Calculated properties

[WC] D03 Ni₃Sn: calculated band gap = 0.00 eV; vs experiment: Ni3Sn (P63/mmc): band gap 0 eV (metallic, no gap)